Relaxed structures from a DFT study of Sr on Ga's site in GaSb (F-43m)

They can include metastable forms and reference structures, such as a clean host or a free molecule. Learned potentials proposed many of the starting structures, and made any amorphous part.

A periodic cell (Ga63Sb64Sr, charge -1), relaxed in r2SCAN+rVV10:
128
Lattice="-12.2093 0 12.2093 0 12.2093 12.2093 -12.2093 12.2093 0" pbc="T T T"
Ga -6.096 3.053 3.057
Ga -9.16 6.11 3.05
Ga -12.221 9.087 3.149
Ga -15.328 12.198 3.159
Sb -4.576 4.59 4.586
Sb -7.631 7.638 4.58
Sb -10.673 10.695 4.562
Sb -13.735 13.755 4.575
Ga -0.024 6.014 6.019
Ga -6.192 12.189 6.019
Ga -9.155 3.054 6.116
Ga -6.103 6.116 6.108
Ga -9.17 9.165 6.1
Ga -12.226 12.193 6.084
Ga -9.184 15.238 6.057
Ga -15.26 15.263 6.109
Sb -7.624 4.592 7.636
Sb -10.688 7.627 7.625
Sb -4.569 7.646 7.642
Sb -13.743 10.675 7.627
Sb -7.632 10.678 7.635
Sb -16.793 13.735 7.627
Sb -10.697 13.724 7.616
Sb -13.742 16.79 7.641
Ga -12.203 3.142 9.119
Ga -12.218 9.146 9.15
Ga -21.258 12.201 9.091
Ga -15.271 12.2 9.149
Ga -6.136 15.259 9.142
Ga -9.145 18.279 9.144
Ga -9.148 6.124 9.163
Ga -6.071 9.186 9.177
Ga -9.166 12.21 9.151
Ga -18.309 15.266 9.16
Ga -12.207 15.251 9.153
Ga -15.243 18.345 9.177
Sb -10.652 4.588 10.691
Sb -13.739 7.623 10.681
Sb -7.619 7.651 10.684
Sb -16.794 10.676 10.678
Sb -10.689 10.679 10.678
Sb -4.542 10.712 10.715
Sb -13.741 13.73 10.679
Sb -7.634 13.727 10.687
Sb -19.842 13.758 10.685
Sb -16.777 16.791 10.68
Sb -10.685 16.782 10.684
Sb -13.709 19.868 10.713
Sr -1.161 11.008 11.054
Ga -15.305 3.144 12.216
Ga -6.192 6.012 12.19
Ga -12.216 6.09 12.205
Ga -21.278 9.091 12.199
Ga -15.27 9.146 12.202
Ga -9.162 9.157 12.214
Ga -18.337 12.194 12.194
Ga -12.212 12.206 12.209
Ga -6.094 12.225 12.235
Ga -15.266 15.251 12.214
Ga -9.154 15.259 12.212
Ga -12.196 18.311 12.228
Ga -6.102 18.292 12.207
Ga -21.527 15.098 12.261
Ga -15.341 21.29 12.445
Sb -23.229 13.428 13.401
Sb -16.795 7.628 13.733
Sb -10.688 7.624 13.732
Sb -19.86 10.696 13.748
Sb -13.742 10.679 13.732
Sb -7.633 10.685 13.738
Sb -16.804 13.725 13.724
Sb -10.681 13.732 13.739
Sb -19.939 16.691 13.691
Sb -13.738 16.782 13.739
Sb -7.632 16.786 13.743
Sb -10.681 19.857 13.741
Sb -13.731 4.588 13.768
Sb -4.554 13.746 13.753
Sb -16.908 19.714 13.775
Sb -13.78 22.853 14
Ga -21.535 12.291 15.095
Ga -24.369 15.099 15.102
Ga -18.322 9.165 15.25
Ga -18.363 15.235 15.237
Ga -21.393 18.26 15.237
Ga -15.259 6.123 15.272
Ga -6.142 9.131 15.274
Ga -12.206 9.157 15.258
Ga -15.269 12.211 15.255
Ga -9.149 12.211 15.272
Ga -12.207 15.258 15.267
Ga -15.276 18.277 15.282
Sb -19.933 13.697 16.698
Sb -22.941 16.693 16.69
Sb -13.739 7.652 16.8
Sb -16.786 10.678 16.786
Sb -10.684 10.686 16.788
Sb -13.734 13.728 16.787
Sb -7.626 13.743 16.796
Sb -16.826 16.753 16.768
Sb -10.677 16.785 16.788
Sb -19.867 19.793 16.764
Sb -13.752 19.781 16.829
Sb -16.839 22.86 16.82
Ga -9.149 9.131 18.279
Ga -15.246 9.187 18.349
Ga -12.188 12.225 18.328
Ga -15.279 15.257 18.288
Ga -18.326 18.292 18.304
Ga -12.212 18.287 18.321
Ga -15.272 21.345 18.319
Ga -18.318 24.409 18.313
Sb -16.898 13.754 19.734
Sb -22.86 19.718 19.722
Sb -19.865 16.757 19.805
Sb -13.757 16.795 19.808
Sb -16.799 19.819 19.832
Sb -19.81 22.859 19.791
Sb -13.708 10.713 19.881
Sb -10.668 13.745 19.866
Ga -15.312 12.457 21.322
Ga -24.187 21.293 21.293
Ga -15.27 18.306 21.361
Ga -18.312 21.346 21.359
Sb -13.724 13.974 22.908
Sb -16.825 16.798 22.872
Sb -19.808 19.784 22.877
Sb -22.634 22.863 22.851

A periodic cell (Ga26Sb27Sr, charge +1), relaxed in r2SCAN+rVV10 with forces of up to 0.23 eV/Å left:
54
Lattice="9.157 0 -9.157 0 9.157 -9.157 9.157 9.157 0" pbc="T T T"
Ga 15.137 15.158 -18.109
Sb 10.263 10.262 -17.204
Sb 13.562 13.539 -16.792
Sb 16.567 16.664 -16.389
Ga 12.029 9.254 -15.44
Ga 15.231 12.205 -15.245
Ga 9.184 6.11 -15.117
Sb 10.682 13.548 -13.905
Sb 13.643 10.635 -13.83
Sb 13.719 16.725 -13.756
Sb 10.737 7.668 -13.684
Sb 7.653 10.722 -13.675
Sb 16.757 13.708 -13.716
Ga 9.369 15.168 -12.331
Ga 9.19 3.18 -12.199
Ga 6.126 6.133 -12.186
Ga 9.177 9.173 -12.178
Ga 15.283 9.434 -12.192
Ga 12.228 12.205 -12.242
Ga 12.3 6.191 -12.148
Sb 11.074 16.672 -10.89
Sb 10.742 4.635 -10.657
Sb 7.648 7.641 -10.666
Sb 4.638 10.72 -10.657
Sb 10.707 10.708 -10.665
Sb 13.749 13.712 -10.713
Sb 13.82 7.701 -10.602
Sb 16.869 10.915 -10.596
Sb 7.697 13.777 -10.62
Ga 11.991 2.845 -9.155
Ga 6.111 3.185 -9.123
Ga 3.193 6.111 -9.122
Ga 9.175 6.13 -9.138
Ga 6.137 9.172 -9.134
Ga 12.239 9.22 -9.111
Ga 9.21 12.234 -9.104
Sb 7.658 4.634 -7.57
Sb 4.63 7.669 -7.573
Sb 10.695 7.667 -7.621
Sb 7.651 10.707 -7.606
Sb 13.738 10.777 -7.608
Sb 10.693 13.828 -7.617
Ga 9.165 2.851 -6.315
Ga 3.065 3.164 -6.087
Ga 12.176 6.07 -6.144
Ga 9.206 9.219 -6.075
Ga 6.01 0.146 -5.978
Ga 6.167 6.189 -6.014
Sb 10.708 10.771 -4.569
Sb 4.62 4.638 -4.536
Sb 7.712 7.7 -4.496
Ga 3.183 0.138 -3.144
Ga 6.148 3.149 -3.005
Sr 8.131 7.951 -1.02

A periodic cell (Ga63Sb64Sr, atomic moments summing to 0.6 μB), relaxed in r2SCAN+rVV10:
128
Lattice="-12.2093 0 12.2093 0 12.2093 12.2093 -12.2093 12.2093 0" pbc="T T T"
Ga -9.177 6.176 3.043
Ga -6.142 3.092 3.058
Ga -12.3 9.179 3.131
Ga -3.229 0.141 3.223
Sb -4.587 4.594 4.583
Sb -7.635 7.662 4.583
Sb -10.69 10.712 4.571
Sb -13.735 13.783 4.617
Ga -0.014 5.989 6.005
Ga -6.106 0.028 6.103
Ga -9.162 3.088 6.085
Ga -3.063 3.089 6.135
Ga -12.211 6.067 6.149
Ga -6.11 6.121 6.106
Ga -15.261 9.144 6.126
Ga -9.179 9.178 6.105
Ga -12.222 12.211 6.111
Ga -6.105 12.191 6.101
Sb -7.635 4.596 7.633
Sb -10.687 7.634 7.635
Sb -4.588 7.662 7.631
Sb -13.741 10.684 7.639
Sb -7.641 10.688 7.638
Sb -16.792 13.744 7.635
Sb -10.691 13.746 7.631
Sb -13.747 16.817 7.655
Ga -9.099 0.19 9.094
Ga -6.098 15.247 9.146
Ga -6.086 3.088 9.157
Ga -9.171 6.106 9.169
Ga -3.046 6.176 9.172
Ga -12.216 9.153 9.163
Ga -6.108 9.178 9.176
Ga -15.268 12.213 9.161
Ga -9.165 12.221 9.16
Ga -12.216 15.27 9.159
Sb -10.689 4.563 10.684
Sb -13.737 7.623 10.687
Sb -7.636 7.633 10.685
Sb -16.787 10.68 10.681
Sb -10.685 10.684 10.683
Sb -4.576 10.715 10.685
Sb -13.737 13.741 10.686
Sb -7.636 13.745 10.686
Sb -19.813 13.805 10.724
Sb -16.768 16.82 10.684
Sb -10.686 16.796 10.681
Sb -13.73 19.918 10.742
Sr -11.96 23.279 11.947
Ga -12.21 6.089 12.209
Ga -6.152 6.063 12.208
Ga -21.23 9.072 12.22
Ga -15.26 9.15 12.207
Ga -9.164 9.153 12.213
Ga -18.313 12.205 12.201
Ga -12.212 12.207 12.209
Ga -6.117 12.212 12.217
Ga -15.264 15.268 12.209
Ga -9.164 15.27 12.212
Ga -6.011 18.205 12.22
Ga -12.212 18.32 12.207
Ga -3.139 9.178 12.294
Ga -21.436 15.229 12.27
Sb -23.007 13.588 13.587
Sb -13.734 4.555 13.73
Sb -16.783 7.619 13.73
Sb -10.689 7.625 13.735
Sb -13.738 10.683 13.736
Sb -7.643 10.685 13.739
Sb -16.793 13.741 13.732
Sb -10.687 13.74 13.735
Sb -4.624 13.783 13.732
Sb -19.872 16.759 13.741
Sb -13.738 16.795 13.736
Sb -7.661 16.82 13.741
Sb -16.848 19.782 13.744
Sb -10.746 19.915 13.727
Sb -19.847 10.716 13.754
Sb -14.073 22.848 14.064
Ga -18.311 9.159 15.246
Ga -21.415 12.298 15.23
Ga -24.395 15.164 15.163
Ga -15.254 6.096 15.252
Ga -9.173 6.088 15.261
Ga -6.13 9.142 15.256
Ga -12.211 9.15 15.258
Ga -15.259 12.219 15.257
Ga -9.164 12.214 15.267
Ga -18.323 15.256 15.267
Ga -12.211 15.267 15.261
Ga -15.272 18.309 15.27
Sb -22.9 16.692 16.712
Sb -13.733 7.619 16.782
Sb -16.779 10.68 16.776
Sb -10.684 10.679 16.786
Sb -19.833 13.718 16.792
Sb -13.736 13.742 16.791
Sb -7.638 13.747 16.79
Sb -16.794 16.78 16.792
Sb -10.688 16.82 16.766
Sb -19.857 19.824 16.787
Sb -13.748 19.785 16.844
Sb -16.845 22.861 16.84
Ga -15.249 9.16 18.309
Ga -12.206 12.205 18.309
Ga -21.359 15.249 18.305
Ga -15.27 15.257 18.322
Ga -18.318 18.31 18.315
Ga -21.374 21.353 18.311
Sb -22.915 19.715 19.723
Sb -13.757 10.717 19.844
Sb -16.795 13.716 19.83
Sb -10.73 13.805 19.809
Sb -19.84 16.778 19.839
Sb -19.825 22.914 19.822
Sb -13.743 16.762 19.868
Sb -16.79 19.826 19.853
Ga -12.22 9.068 21.219
Ga -15.232 12.3 21.415
Ga -12.277 15.229 21.433
Ga -21.36 18.311 21.357
Ga -15.265 18.298 21.378
Ga -18.315 21.354 21.372
Sb -22.128 22.262 22.124
Sb -16.721 16.697 22.895
Sb -19.731 19.72 22.912
Sb -13.597 13.597 23.01
Ga -15.176 15.171 24.394

A periodic cell (Ga26Sb27Sr, atomic moments summing to 0.6 μB), relaxed in r2SCAN+rVV10 with forces of up to 0.24 eV/Å left:
54
Lattice="9.157 0 -9.157 0 9.157 -9.157 9.157 9.157 0" pbc="T T T"
Sb 10.526 10.472 -17.018
Sb 13.686 13.692 -16.793
Sb 16.464 16.805 -16.421
Ga 12.162 9.284 -15.309
Ga 15.26 12.251 -15.236
Ga 9.082 6.181 -15.144
Sb 10.676 13.59 -13.9
Sb 10.693 7.715 -13.719
Sb 13.741 10.697 -13.74
Sb 7.645 10.788 -13.67
Sb 16.79 13.719 -13.665
Sb 13.701 16.805 -13.7
Ga 6.126 6.119 -12.18
Ga 12.218 6.203 -12.179
Ga 9.157 9.204 -12.181
Ga 12.241 12.247 -12.222
Ga 9.128 3.065 -12.115
Ga 15.317 9.302 -12.146
Sb 11.497 16.161 -11.483
Sb 10.712 4.624 -10.677
Sb 7.648 7.661 -10.668
Sb 13.754 7.721 -10.657
Sb 10.692 10.749 -10.674
Sb 4.634 10.789 -10.635
Sb 13.874 13.629 -10.649
Sb 7.661 13.864 -10.612
Sb 16.983 10.574 -10.534
Sr 9.337 17.037 -9.52
Ga 9.174 6.122 -9.15
Ga 6.131 9.189 -9.153
Ga 6.242 2.974 -9.139
Ga 12.119 3.01 -9.109
Ga 3.218 6.056 -9.139
Ga 15.185 6.173 -9.053
Ga 12.204 9.213 -9.132
Ga 9.166 12.249 -9.137
Sb 7.652 4.607 -7.613
Sb 4.595 7.701 -7.614
Sb 10.689 7.664 -7.628
Sb 7.636 10.73 -7.612
Sb 13.68 10.806 -7.623
Sb 10.612 13.89 -7.639
Ga 9.174 2.909 -6.264
Ga 3.023 3.22 -6.109
Ga 12.207 6.101 -6.131
Ga 6.137 6.165 -6.101
Ga 9.184 9.195 -6.103
Ga 5.944 0.242 -5.935
Sb 4.583 4.687 -4.562
Sb 7.649 7.705 -4.558
Sb 10.643 10.82 -4.614
Ga 9.178 6.004 -3.242
Ga 3.07 0.261 -3.071
Ga 6.121 3.198 -3.016

A periodic cell (Ga63Sb64Sr, atomic moments summing to 0.6 μB), relaxed in r2SCAN+rVV10:
128
Lattice="-12.2093 0 12.2093 0 12.2093 12.2093 -12.2093 12.2093 0" pbc="T T T"
Ga -9.181 6.181 3.037
Ga -6.146 3.095 3.055
Ga -12.299 9.182 3.128
Ga -3.233 0.136 3.216
Sb -4.59 4.596 4.579
Sb -7.636 7.662 4.578
Sb -10.688 10.71 4.57
Sb -13.739 13.778 4.611
Ga -0.016 5.982 5.997
Ga -6.108 0.03 6.098
Ga -9.167 3.093 6.081
Ga -3.066 3.087 6.128
Ga -12.213 6.073 6.141
Ga -6.113 6.122 6.102
Ga -15.263 9.148 6.12
Ga -9.179 9.176 6.103
Ga -12.223 12.21 6.107
Ga -6.108 12.187 6.094
Sb -7.638 4.597 7.628
Sb -10.688 7.633 7.633
Sb -4.589 7.662 7.628
Sb -13.742 10.685 7.637
Sb -7.643 10.687 7.637
Sb -16.793 13.743 7.632
Sb -10.692 13.745 7.627
Sb -13.75 16.815 7.649
Ga -9.111 0.187 9.087
Ga -6.101 15.243 9.14
Ga -6.092 3.085 9.152
Ga -9.171 6.107 9.167
Ga -3.049 6.174 9.168
Ga -12.217 9.153 9.16
Ga -6.107 9.178 9.174
Ga -15.268 12.214 9.16
Ga -9.167 12.221 9.158
Ga -12.217 15.271 9.154
Sb -10.688 4.563 10.681
Sb -13.738 7.623 10.685
Sb -7.635 7.632 10.684
Sb -16.788 10.681 10.68
Sb -10.687 10.683 10.681
Sb -4.574 10.714 10.684
Sb -13.737 13.742 10.683
Sb -7.637 13.744 10.683
Sb -19.818 13.798 10.715
Sb -16.771 16.817 10.678
Sb -10.686 16.795 10.68
Sb -13.73 19.913 10.739
Sr -12.015 23.285 11.877
Ga -12.212 6.087 12.206
Ga -6.152 6.06 12.204
Ga -21.246 9.082 12.221
Ga -15.262 9.151 12.206
Ga -9.165 9.153 12.211
Ga -18.315 12.205 12.199
Ga -12.213 12.207 12.208
Ga -6.116 12.213 12.215
Ga -15.265 15.268 12.205
Ga -9.163 15.271 12.211
Ga -6.022 18.215 12.214
Ga -12.212 18.317 12.206
Ga -3.132 9.181 12.295
Ga -21.445 15.212 12.263
Sb -23.02 13.563 13.567
Sb -13.735 4.555 13.73
Sb -16.784 7.618 13.727
Sb -10.691 7.624 13.731
Sb -13.739 10.682 13.734
Sb -7.642 10.686 13.736
Sb -16.793 13.741 13.728
Sb -10.689 13.741 13.732
Sb -4.628 13.788 13.729
Sb -19.878 16.749 13.729
Sb -13.739 16.793 13.734
Sb -7.664 16.825 13.738
Sb -16.845 19.781 13.739
Sb -10.753 19.917 13.725
Sb -19.848 10.714 13.751
Sb -14.058 22.858 14.057
Ga -24.398 15.148 15.147
Ga -15.256 6.096 15.25
Ga -18.311 9.159 15.242
Ga -21.421 12.295 15.221
Ga -9.177 6.078 15.25
Ga -6.133 9.136 15.25
Ga -12.212 9.15 15.256
Ga -15.261 12.219 15.253
Ga -9.164 12.215 15.264
Ga -18.326 15.254 15.26
Ga -12.211 15.268 15.258
Ga -15.273 18.307 15.267
Sb -22.906 16.682 16.7
Sb -13.734 7.618 16.779
Sb -16.777 10.678 16.773
Sb -10.686 10.681 16.783
Sb -19.836 13.713 16.784
Sb -13.737 13.743 16.786
Sb -7.643 13.751 16.788
Sb -16.795 16.776 16.787
Sb -10.69 16.824 16.761
Sb -19.86 19.814 16.778
Sb -13.75 19.789 16.837
Sb -16.851 22.86 16.833
Ga -9.166 9.139 18.302
Ga -15.248 9.16 18.309
Ga -12.207 12.208 18.306
Ga -21.361 15.245 18.297
Ga -15.271 15.255 18.318
Ga -18.317 18.306 18.312
Sb -22.914 19.708 19.715
Sb -13.754 10.719 19.845
Sb -16.799 13.713 19.821
Sb -10.736 13.811 19.806
Sb -19.843 16.773 19.834
Sb -16.793 19.831 19.847
Sb -19.83 22.914 19.814
Sb -13.746 16.768 19.859
Ga -12.219 9.057 21.212
Ga -15.236 12.303 21.41
Ga -12.282 15.241 21.425
Ga -21.36 18.309 21.355
Ga -15.269 18.302 21.373
Ga -18.319 21.357 21.368
Sb -22.128 22.257 22.118
Sb -16.734 16.707 22.888
Sb -19.742 19.731 22.911
Sb -13.616 13.623 23.002
Ga -15.193 15.19 24.391

A periodic cell (Ga26Sb27Sr, atomic moments summing to 0.5 μB), relaxed in r2SCAN+rVV10 with forces of up to 0.13 eV/Å left:
54
Lattice="9.157 0 -9.157 0 9.157 -9.157 9.157 9.157 0" pbc="T T T"
Sb 10.404 10.519 -16.984
Sb 13.558 13.583 -16.797
Sb 16.185 15.988 -15.982
Ga 12.105 9.27 -15.374
Ga 15.238 12.198 -15.265
Ga 12.194 15.256 -15.249
Ga 6.044 9.18 -15.125
Sb 13.662 10.695 -13.783
Sb 10.641 13.739 -13.77
Sb 10.754 7.699 -13.684
Sb 7.675 10.719 -13.722
Sb 16.777 13.752 -13.744
Sb 13.63 16.815 -13.641
Ga 15.303 9.317 -12.256
Ga 6.1 6.139 -12.195
Ga 9.161 9.172 -12.181
Ga 6.138 12.235 -12.189
Ga 12.196 12.25 -12.236
Ga 9.225 15.315 -12.207
Ga 2.982 9.166 -12.112
Sb 16.817 11.025 -10.925
Sb 10.763 4.67 -10.664
Sb 7.63 7.657 -10.668
Sb 4.579 10.704 -10.684
Sb 10.701 10.715 -10.68
Sb 7.674 13.774 -10.666
Sb 13.683 13.806 -10.71
Sb 13.827 7.72 -10.649
Sb 10.59 16.879 -10.599
Ga 6.153 3.201 -9.265
Ga 3.039 6.192 -9.216
Ga 9.178 6.152 -9.149
Sr 17.145 8.648 -9.064
Ga 6.094 9.176 -9.148
Ga 12.232 9.198 -9.14
Ga 9.171 12.222 -9.134
Ga 5.96 15.085 -9.136
Sb 13.875 10.701 -7.711
Sb 10.794 13.713 -7.671
Sb 7.65 4.638 -7.624
Sb 4.55 7.678 -7.627
Sb 10.709 7.673 -7.62
Sb 7.639 10.697 -7.629
Ga 9.202 3.026 -6.184
Ga 3.205 3.061 -6.136
Ga 0.245 6.075 -6.061
Ga 6.135 6.193 -6.117
Ga 9.186 9.204 -6.091
Sb 4.659 4.625 -4.581
Sb 7.656 7.696 -4.559
Sb 10.792 10.716 -4.628
Ga 0.205 3.213 -3.183
Ga 3.163 6.154 -3.037
Ga 2.899 2.901 -0.005

A periodic cell (Ga26Sb27Sr, charge +1), relaxed in HSE06 with forces of up to 0.12 eV/Å left:
54
Lattice="9.157 0 -9.157 0 9.157 -9.157 9.157 9.157 0" pbc="T T T"
Ga 12.076 12.108 -18.275
Sb 10.466 10.445 -17.023
Sb 13.659 13.631 -16.822
Sb 16.201 16.688 -16.21
Ga 12.135 9.296 -15.336
Ga 15.24 12.218 -15.247
Ga 9.056 6.171 -15.103
Sb 10.644 13.589 -13.858
Sb 10.692 7.717 -13.731
Sb 13.732 10.66 -13.747
Sb 16.811 13.632 -13.664
Sb 13.67 16.63 -13.68
Sb 7.649 10.808 -13.625
Ga 12.177 6.159 -12.188
Ga 9.15 9.175 -12.175
Ga 12.227 12.217 -12.241
Ga 6.164 6.022 -12.148
Ga 15.32 9.293 -12.147
Ga 18.271 12.108 -12.088
Sb 11.408 16.53 -11.416
Sb 10.685 4.557 -10.695
Sb 7.646 7.625 -10.671
Sb 13.722 7.711 -10.701
Sb 10.676 10.745 -10.685
Sb 13.847 13.582 -10.656
Sb 4.715 10.85 -10.619
Sb 7.716 13.972 -10.608
Sb 17.008 10.446 -10.483
Ga 3.268 6.125 -9.241
Ga 9.156 6.057 -9.165
Ga 6.153 9.171 -9.156
Ga 12.167 9.172 -9.16
Ga 15.404 12.061 -9.166
Ga 9.165 12.278 -9.163
Sr 9.22 16.945 -9.228
Ga 15.104 6.163 -9.071
Sb 10.662 7.624 -7.654
Sb 13.606 10.815 -7.662
Sb 10.6 13.985 -7.725
Sb 7.626 4.554 -7.635
Sb 4.595 7.717 -7.615
Sb 7.644 10.752 -7.641
Ga 9.161 2.905 -6.257
Ga 2.992 3.296 -6.175
Ga 12.145 6.022 -6.176
Ga 6.132 6.145 -6.134
Ga 9.16 9.17 -6.147
Ga 5.864 0.37 -5.881
Sb 10.626 10.848 -4.713
Sb 4.574 4.694 -4.58
Sb 7.614 7.713 -4.596
Ga 9.236 6.122 -3.265
Ga 3.172 0.475 -3.164
Ga 6.169 3.288 -3.002

A periodic cell (Ga26Sb27Sr, net moment 1 μB), relaxed in HSE06 with forces of up to 0.14 eV/Å left:
54
Lattice="9.157 0 -9.157 0 9.157 -9.157 9.157 9.157 0" pbc="T T T"
Ga 12.076 12.119 -18.262
Sb 10.474 10.476 -16.994
Sb 13.627 13.661 -16.806
Sb 16.172 16.406 -16.17
Ga 9.214 12.125 -15.389
Ga 12.152 9.309 -15.322
Ga 15.248 12.261 -15.246
Ga 9.15 6.099 -15.1
Sb 10.668 13.671 -13.84
Sb 10.707 7.717 -13.726
Sb 13.733 10.705 -13.738
Sb 7.674 10.805 -13.684
Sb 13.732 16.855 -13.743
Sb 16.802 13.673 -13.632
Ga 6.106 6.133 -12.207
Ga 12.185 6.153 -12.178
Ga 9.151 9.193 -12.189
Ga 15.317 9.312 -12.151
Ga 12.223 12.26 -12.224
Ga 18.26 12.133 -12.082
Sb 11.272 16.444 -11.266
Sb 10.677 4.577 -10.675
Sb 7.639 7.655 -10.675
Sb 13.734 7.713 -10.7
Sb 10.688 10.742 -10.686
Sb 13.838 13.672 -10.671
Sb 4.633 10.804 -10.638
Sb 7.671 13.864 -10.647
Sb 16.987 10.49 -10.483
Ga 6.234 2.978 -9.211
Ga 3.215 6.101 -9.167
Ga 9.159 6.107 -9.155
Ga 6.128 9.193 -9.16
Ga 9.161 12.25 -9.153
Sr 9.129 17.037 -9.155
Ga 15.103 6.085 -9.147
Ga 12.195 9.194 -9.148
Sb 13.683 10.816 -7.677
Sb 10.647 13.873 -7.671
Sb 7.641 4.577 -7.634
Sb 4.591 7.715 -7.606
Sb 10.676 7.659 -7.638
Sb 7.631 10.742 -7.623
Ga 3.037 3.201 -6.121
Ga 12.205 6.125 -6.113
Ga 6.14 6.155 -6.126
Ga 9.169 9.194 -6.117
Ga 6.026 0.285 -6.032
Sb 4.583 4.686 -4.575
Sb 7.616 7.716 -4.577
Sb 10.642 10.814 -4.629
Ga 9.175 6.096 -3.207
Ga 3.135 0.284 -3.137
Ga 6.122 3.188 -3.034

A periodic cell (Ga26Sb27Sr, charge -1), relaxed in HSE06:
54
Lattice="9.157 0 -9.157 0 9.157 -9.157 9.157 9.157 0" pbc="T T T"
Ga 12.026 12.025 -18.293
Ga 15.193 15.201 -18.065
Sb 10.283 10.351 -17.189
Sb 13.593 13.592 -16.808
Sb 16.779 16.788 -16.528
Ga 12.014 9.256 -15.458
Ga 9.182 12.029 -15.444
Ga 15.238 12.206 -15.263
Ga 12.192 15.215 -15.275
Ga 9.171 6.073 -15.16
Ga 6.076 9.162 -15.146
Sb 13.613 10.67 -13.859
Sb 10.66 13.597 -13.871
Sb 10.713 7.672 -13.73
Sb 7.647 10.726 -13.706
Sb 16.777 13.712 -13.726
Sb 13.713 16.755 -13.743
Ga 9.415 15.211 -12.266
Ga 9.192 3.159 -12.196
Ga 6.111 6.102 -12.202
Ga 12.269 6.193 -12.176
Ga 3.159 9.168 -12.22
Ga 9.168 9.167 -12.196
Ga 15.246 9.465 -12.229
Ga 12.21 12.206 -12.234
Ga 6.156 12.279 -12.165
Sb 10.748 4.642 -10.663
Sb 7.637 7.637 -10.676
Sb 4.616 10.732 -10.664
Sb 10.703 10.698 -10.663
Sb 13.746 13.711 -10.694
Sb 10.939 16.797 -10.664
Sb 13.797 7.702 -10.629
Sb 16.874 10.923 -10.592
Sb 7.691 13.784 -10.624
Ga 6.114 3.158 -9.116
Ga 3.161 6.071 -9.136
Ga 9.177 6.125 -9.139
Ga 6.121 9.169 -9.143
Ga 12.248 9.209 -9.105
Ga 9.209 12.228 -9.108
Sb 7.654 4.642 -7.567
Sb 4.589 7.676 -7.596
Sb 10.704 7.663 -7.612
Sb 7.656 10.699 -7.61
Sb 13.791 10.727 -7.581
Sb 10.723 13.781 -7.591
Ga 3.091 3.088 -6.064
Ga 9.216 9.212 -6.064
Ga 6.147 6.195 -6.043
Sb 4.621 4.643 -4.54
Sb 7.694 7.703 -4.514
Sb 10.733 10.73 -4.516
Sr 7.994 7.948 -1.155

A periodic cell (Ga26Sb27Sr, charge +1), relaxed in DD-RSH-CAM:
54
Lattice="9.157 0 -9.157 0 9.157 -9.157 9.157 9.157 0" pbc="T T T"
Sb 10.452 10.428 -17.039
Sb 13.65 13.625 -16.821
Sb 16.192 16.7 -16.203
Ga 12.133 9.296 -15.337
Ga 15.242 12.222 -15.249
Ga 9.051 6.172 -15.102
Sb 10.646 13.579 -13.871
Sb 10.69 7.716 -13.731
Sb 13.731 10.669 -13.746
Sb 16.812 13.625 -13.655
Sb 13.668 16.639 -13.677
Sb 7.65 10.81 -13.613
Ga 6.163 6.026 -12.151
Ga 12.182 6.162 -12.192
Ga 9.15 9.173 -12.171
Ga 12.225 12.222 -12.238
Ga 15.32 9.294 -12.145
Ga 18.277 12.099 -12.081
Sb 11.41 16.537 -11.419
Sb 10.69 4.564 -10.7
Sb 7.646 7.621 -10.671
Sb 13.722 7.711 -10.698
Sb 10.674 10.747 -10.684
Sb 13.86 13.572 -10.658
Sb 4.727 10.852 -10.616
Sb 7.724 13.984 -10.604
Sb 17.024 10.425 -10.469
Ga 3.274 6.122 -9.246
Ga 9.157 6.056 -9.165
Ga 6.158 9.169 -9.155
Ga 12.163 9.171 -9.161
Ga 15.413 12.05 -9.159
Ga 9.165 12.28 -9.163
Sr 9.216 16.897 -9.226
Ga 12.07 2.944 -9.126
Ga 15.104 6.164 -9.068
Sb 10.662 7.621 -7.655
Sb 13.596 10.818 -7.664
Sb 10.595 13.998 -7.731
Sb 7.621 4.562 -7.631
Sb 4.594 7.718 -7.618
Sb 7.646 10.754 -7.641
Ga 9.151 2.896 -6.265
Ga 2.986 3.309 -6.181
Ga 12.146 6.027 -6.174
Ga 9.161 9.168 -6.151
Ga 6.128 6.15 -6.129
Ga 5.849 0.387 -5.866
Sb 10.624 10.851 -4.724
Sb 4.574 4.689 -4.58
Sb 7.616 7.715 -4.594
Ga 9.241 6.119 -3.272
Ga 3.183 0.489 -3.175
Ga 6.175 3.301 -2.996

A periodic cell (Ga26Sb27Sr, net moment 1 μB), relaxed in DD-RSH-CAM:
54
Lattice="9.157 0 -9.157 0 9.157 -9.157 9.157 9.157 0" pbc="T T T"
Ga 12.068 12.113 -18.264
Sb 10.456 10.453 -17.012
Sb 13.617 13.658 -16.804
Sb 16.163 16.403 -16.16
Ga 9.212 12.119 -15.397
Ga 12.151 9.312 -15.324
Ga 15.251 12.268 -15.249
Ga 9.149 6.098 -15.097
Sb 10.67 13.668 -13.849
Sb 10.706 7.72 -13.726
Sb 13.733 10.715 -13.738
Sb 7.679 10.81 -13.676
Sb 13.733 16.873 -13.743
Sb 16.8 13.67 -13.622
Ga 6.1 6.14 -12.214
Ga 12.189 6.158 -12.183
Ga 9.149 9.19 -12.185
Ga 12.221 12.267 -12.222
Ga 9.104 2.969 -12.073
Ga 15.319 9.315 -12.149
Sb 11.28 16.444 -11.273
Sb 10.681 4.584 -10.68
Sb 7.637 7.648 -10.677
Sb 13.733 7.717 -10.698
Sb 10.689 10.742 -10.687
Sb 13.849 13.668 -10.673
Sb 4.641 10.809 -10.632
Sb 7.68 13.873 -10.639
Sb 17.005 10.467 -10.464
Ga 6.243 2.972 -9.21
Ga 3.219 6.1 -9.169
Ga 9.159 6.105 -9.155
Ga 6.133 9.19 -9.162
Ga 9.162 12.247 -9.153
Sr 9.124 16.964 -9.154
Ga 15.101 6.086 -9.146
Ga 12.191 9.192 -9.146
Sb 13.675 10.822 -7.683
Sb 10.64 13.884 -7.679
Sb 7.636 4.584 -7.63
Sb 4.591 7.718 -7.607
Sb 10.678 7.652 -7.637
Sb 7.63 10.743 -7.622
Ga 3.03 3.21 -6.128
Ga 12.211 6.132 -6.107
Ga 6.135 6.159 -6.121
Ga 9.171 9.193 -6.122
Ga 6.027 0.301 -6.033
Sb 4.582 4.681 -4.576
Sb 7.618 7.72 -4.578
Sb 10.637 10.82 -4.637
Ga 9.177 6.097 -3.208
Ga 3.136 0.3 -3.138
Ga 6.129 3.198 -3.028
